Simulation summary

W2MgCaN4 in #164
functional: HSE06
calculated minimum vertical gap between the valence and conduction bands: 1.95 eV
calculated fundamental gap including spin–orbit effects: 1.11 eV

MgLi2SiTe2Se2 in #7
functional: r2SCAN+rVV10
calculated minimum vertical gap between the valence and conduction bands: 2.33 eV

BaBON in #167
functional: HSE06
calculated minimum vertical gap between the valence and conduction bands: 4.10 eV
calculated fundamental gap including spin–orbit effects: 4.04 eV
crystal density: 4.92 g/cm3
ΔE vs. competing phases: 52 meV per atom

Ba4NaSiS4 in #82
functional: r2SCANh
calculated minimum vertical gap between the valence and conduction bands: 2.06 eV
calculated fundamental gap including spin–orbit effects: 2.01 eV
crystal density: 3.82 g/cm3
ΔE vs. competing phases: 48 meV per atom

Y2GeO5 in #15
functional: HSE06
calculated minimum vertical gap between the valence and conduction bands: 5.83 eV

TaMoO4 in I41md
functional: r2SCAN
calculated minimum vertical gap between the valence and conduction bands: 0.62 eV

InAlTe2 in I4/mcm
functional: HSE06
calculated minimum vertical gap between the valence and conduction bands: 0.26 eV

SrIn2O4 in Pnma
functional: r2SCANh
calculated minimum vertical gap between the valence and conduction bands: 3.50 eV
calculated fundamental gap including spin–orbit effects: 3.44 eV
crystal density: 6.87 g/cm3
experiment: band gap 3.6 eV (tunnel structure)

ZrMn2O6 in #60
functional: HSE06
calculated minimum vertical gap between the valence and conduction bands: 3.34 eV

ordered Ga0.75Al0.25N in #215
functional: HSE06
calculated minimum vertical gap between the valence and conduction bands: 3.63 eV
experiment: Ga0.75Al0.25N (alloy, P63mc): band gap 3.95 eV (film, 106 nm, 300 K, spectroscopic ellipsometry)

HfScAgSe4 in #91
functional: HSE06
calculated minimum vertical gap between the valence and conduction bands: 1.31 eV
calculated fundamental gap including spin–orbit effects: 1.18 eV
crystal density: 6.07 g/cm3
ΔE vs. competing phases: -8 meV per atom

Cu2GaBTe4 in I-4
functional: HSE06
calculated minimum vertical gap between the valence and conduction bands: 1.92 eV